Calculated properties

compound	space group	system	functional	remark	result	lab value
AsBiCa4O	No. 107	-	HSE06 hybrid DFT	-	calculated smallest direct gap 1.951 eV; hole mass (harmonic mean over directions) 0.281 m_e	-
Ge3OsY	No. 107	-	MS2	-	volume 19.0 Å³/atom	-
Hf2PtS5Se	P3m1	+1% uniaxial strain along [1-100]	r2SCAN+D3(BJ)	-	energy relative to the unstrained cell 1.005 meV/atom; uniaxial stress, positive in tension 1.502 GPa	-
Si7Sn	No. 6	on the lattice of GeSi7	HSE06 hybrid DFT	-	calculated band gap 0.30 eV	-
PdSe	P42/mmc	-	vdW-DF2	-	volume 25.2 Å³/atom	PdSe (P42/mbc): volume 19.50 Å³/atom (153 K, diffraction)
MoN3Sc	No. 40	+4.5% biaxial strain in the (100) plane, other dimensions held	MACE-MPA-0 (machine-learned potential)	without LO-TO splitting	highest zone-center phonon 789 cm-1	-
kesterite-type Cu2GeTe4Zn	-	-1.5% biaxial strain in the (001) plane, other dimensions held	DFT-LDA	-	calculated band gap 0.00 eV	-
In4Pd7Pt	No. 2	-	r2SCAN meta-GGA	-	density 11.71 g/cm³; mean distance to the nearest neighbour 2.756 Å; lattice constant a 4.822 Å; lattice constant b 6.638 Å; lattice constant c 7.012 Å; mean distance from Pd to its 12 nearest neighbours 2.866 Å	-
MnCo3B2	Fmm2	-	PBEsol+DMFT	-	largest lasting moment of a d shell in the paramagnet 2.273 μB; largest instantaneous moment of a d shell 2.812 μB	-
AuClRb2	No. 166	-	DFT-LDA	-	hole mass (harmonic mean over directions) 2.818 m_e	-
Nb4Ta3	No. 139	+1.5% biaxial strain in the (110) plane	HSE06 hybrid DFT	-	volume 18.1 Å³/atom	-
strontium metavanadate (SrV2O6)	No. 12	-	CHGNet 0.3.0 (machine-learned potential)	-	volume 17.4 Å³/atom	SrV2O6 (Pnma): volume 12.49 Å³/atom (diffraction)
c-hafnium(IV) nitride	-	-1.5% uniaxial strain along [110]	r2SCAN meta-GGA	-	volume 10.7 Å³/atom	unstrained Hf3N4 (I-43d): volume 10.75 Å³/atom (diffraction)
NaBaSeF	P4/nmm	-	r2SCAN meta-GGA	-	static dielectric constant 10.5	-
CaLuS2	No. 123	-	r2SCAN meta-GGA	-	density 5.562 g/cm³; mean distance to the nearest neighbour 2.748 Å; lattice constant a 3.895 Å; lattice constant c 5.495 Å; mean distance from the Lu site to its 6 nearest neighbours 2.752 Å	-
HgS3Se3Zn5	No. 156	-	PBEsol+U	-	hole mass (harmonic mean over directions) 0.377 m_e	-
Si4Ta4Ti3Zr	No. 12	-	DFT (PBEsol)	doubtful: it relaxed to a cell whose proportions differ from the given one's by over 8%	density of states within about 0.4 eV of the Fermi level 0.609 states/eV per atom; shear modulus (Hill average) 79.46 GPa; Young's modulus (Hill average) 207.7 GPa; highest zone-centre vibration of the computed cell 428.8 cm⁻¹; energy of mixing from TaTiSi and TaZrSi in the I4/mmm structure 8.020 meV/atom; Poisson's ratio (Hill average) 0.307	-
AsBGa3P3	No. 38	-	DFT (PBEsol)	-	electron effective mass 0.27 m_e	-
Au2GeS4Zn	No. 121	-	DFT-LDA	-	volume 20.3 Å³/atom	-
K2AcLaTe4	P2/m	-	DFT (PBEsol)	without LO-TO splitting	highest zone-center phonon 139 cm-1	-
Cl5Cs2GeI	No. 107	-	N12	without LO-TO splitting	highest zone-center phonon 294 cm-1	-
Al3Ru2	No. 139	+2% uniaxial strain along [100]	DFT (PBEsol)	-	volume 13.6 Å³/atom	-
Mg4N6PSb	No. 8	-	optPBE-vdW	-	volume 12.5 Å³/atom	-
HgSSe3Zn3	No. 8	-	Stillinger-Weber (force field)	without LO-TO splitting	highest zone-center phonon 430 cm-1	-
AgSiZr	No. 187	-	PET-OMAD-S (machine-learned potential)	-	formation energy -0.44 eV/atom	-
Mg2Se3Sr	No. 71	-	vdW-DF2	-	volume 26.2 Å³/atom	-
Cd3O4Sr	No. 221	-	HSE06 hybrid DFT	-	calculated band gap 1.00 eV	-
Ba3BrPbSbSe2	No. 71	-	r2SCAN meta-GGA	-	density 5.418 g/cm³; mean distance to the nearest neighbour 3.281 Å; lattice constant a 6.561 Å; lattice constant b 6.791 Å; lattice constant c 13.46 Å; mean distance from Ba to its 6 nearest neighbours 3.353 Å	-
Al3As2Sb	I-4m2	-4.5% biaxial strain in the (001) plane, other dimensions held	r2SCAN meta-GGA	-	energy relative to the unstrained cell 54.22 meV/atom; mean in-plane stress, positive in tension -8.495 GPa	-
cubic titanium disulfide	No. 227	-	DFT-LDA	-	lowest optical phonon at the zone centre (negative if imaginary) 99.03 cm⁻¹	-
CGe2PbSi2	No. 156	-	PET-OMat-S (machine-learned potential)	-	elastic constant C44 37.62 GPa; Poisson's ratio (Hill average) 0.231; longitudinal speed of sound in a polycrystal 4.873 km/s; transverse speed of sound in a polycrystal 2.882 km/s; elastic Debye temperature 344.8 K	-
AgBr6LiTe	No. 146	-	PET-MAD-S 1.6+D3(BJ) (machine-learned potential)	-	bulk modulus 16 GPa	-